[r²SCAN+rVV10] CaSnN2 (space group Pca21): volume per atom = 15.8 Å3/atom
[DFT (r2SCAN)] rhombohedral P₄Se₃ (tetraphosphorus triselenide) (space group R3m): ΔEf = -0.07 eV per atom
[r²SCAN+U] LiFe2F6 (space group P42nm): volume per atom = 11.2 Å3/atom; vs measured: volume = 11.34 Å³/atom (diffraction)
[hybrid DFT (HSE06)] tetragonal Mg6 O7 Rb2 (space group P4₂/mnm): theoretical smallest direct band-gap energy Eg,dir = 3.64 eV, density ρ = 3.21 g cm⁻³, energy relative to competing phases = 255 meV per atom